First-principles data

Compound  Symmetry  Method  Volume [Å³/atom]  expt.
KInSe2  C2/c, monoclinic  HSE  33  volume 31.17 Å³/atom (diffraction)